- Ag2KPS4 (space group I-42m, #121): r2SCAN+D4 volume 22 Å³/atom; vs measured: volume = 22.56 Å³/atom (diffraction)